First-principles data

| formula | space group | system | theory | remark | result | measured |
|---|---|---|---|---|---|---|
| ordered Ba₀.₅Sr₀.₅AgTeF | P4mm | S-for-Te substitution (site 2 of 2), 1 in 8 | r2SCAN+D3(BJ)-ATM | - | calculated largest gap near EF 1.803 eV; calculated energy of the lowest unoccupied state relative to the highest occupied state 1.803 eV | - |
| ordered Cd₀.₇₅Zn₀.₂₅Se₀.₇₅Te₀.₂₅ | R3m | As-for-Te substitution, 1 in 4 | WC | - | calculated largest gap near EF 0.370 eV; calculated energy of the lowest unoccupied state relative to the highest occupied state 0.000 eV | - |
| wurtz-kesterite Li₂ZnSnSe₄ | - | - | DD-RSH-CAM+SOC | - | calculated largest gap near EF 3.059 eV; calculated energy of the lowest unoccupied state relative to the highest occupied state 3.059 eV | band gap 2.0 eV (powder, diffuse reflectance) |
| ZrS₂ | - | I-for-S substitution in a sheet, 1 in 24 | DFT-HSE06 | - | calculated largest gap near EF 1.913 eV; calculated energy of the lowest unoccupied state relative to the highest occupied state 0.000 eV | - |
| zinc-blende AlAs | F-43m | - | HSE06@PBE | - | calculated largest gap near EF 2.089 eV; calculated energy of the lowest unoccupied state relative to the highest occupied state 2.089 eV | band gap 2.15 eV (zincblende, 300 K, indirect, excitonic gap, photoluminescence) |
| Cd₆SeTe₅ | P1 | - | DFT-PBEsol | - | calculated largest gap near EF 0.507 eV; calculated energy of the lowest unoccupied state relative to the highest occupied state 0.507 eV | - |
| ordered Mg₁.₅Cd₀.₅SnO₄ | C2/m | - | AM05 | - | calculated largest gap near EF 1.468 eV; calculated energy of the lowest unoccupied state relative to the highest occupied state 1.468 eV | - |
| ordered In₀.₂₅Al₀.₇₅N | P2₁ | - | DD-PBE0 | - | calculated largest gap near EF 4.192 eV; calculated energy of the lowest unoccupied state relative to the highest occupied state 4.192 eV | - |
| Mg₃Nb₆O₁₁ | P-3m1 | vanadium-for-Mg substitution (4-fold site), 1 in 6 | PBE0-1/3 | doubtful: the moment doesn't fit the electron count, so bands are partly filled on this k-mesh | calculated largest gap near EF 0.778 eV; calculated energy of the lowest unoccupied state relative to the highest occupied state 0.000 eV; total spin moment ms of the cell 1.5 μB; max. atomic spin moment ms 1.835 μB | - |
| SiTe₂ | - | neutral vacancy on the Te sublattice (site 2 of 2) in a sheet, 24-atom cell | DFT-PBEsol | doubtful: it relaxed to a cell whose proportions differ from the given one's by over 8% | calculated largest gap near EF 1.109 eV; calculated energy of the lowest unoccupied state relative to the highest occupied state 1.109 eV | - |
| Ca₄IrO₆ | R-3c | Zr-for-Ca substitution (6-fold site), 1 in 16 | sX-LDA | - | calculated largest gap near EF 2.395 eV; calculated energy of the lowest unoccupied state relative to the highest occupied state 1.205 eV; total spin moment ms of the cell 2 μB; max. atomic spin moment ms 0.783 μB | - |
| BaCu₂O₂ | I4₁/amd | Cd-for-Cu substitution, 1 in 12 | r2SCAN+D4 | - | calculated largest gap near EF 0.995 eV; calculated energy of the lowest unoccupied state relative to the highest occupied state 0.098 eV | - |
| ScBi₂SbTe₆ | Pm | Se-for-Te substitution (site 1 of 6), 1 in 24 | HSE06+D3(BJ) | - | calculated largest gap near EF 0.891 eV; calculated energy of the lowest unoccupied state relative to the highest occupied state 0.891 eV | - |
| Na₂SVO₄F₃ | P-1 | neutral H interstitial, 44-atom cell | r2SCAN+D3(BJ) | - | calculated largest gap near EF 1.274 eV; calculated energy of the lowest unoccupied state relative to the highest occupied state 0.000 eV | - |
| Ba₅SnS₆ | C2/m | neutral Ar interstitial, 36-atom cell | DD-RSH-CAM | - | calculated largest gap near EF 2.939 eV; calculated energy of the lowest unoccupied state relative to the highest occupied state 2.939 eV | - |
| ordered Cd₀.₁₂₅Hg₀.₇₅Zn₀.₁₂₅S | P-42m | neutral vacancy on the S sublattice (next to 3 Hg and 1 Zn), 32-atom cell | DFT-HSE06 | - | calculated largest gap near EF 1.579 eV; calculated energy of the lowest unoccupied state relative to the highest occupied state 1.579 eV | - |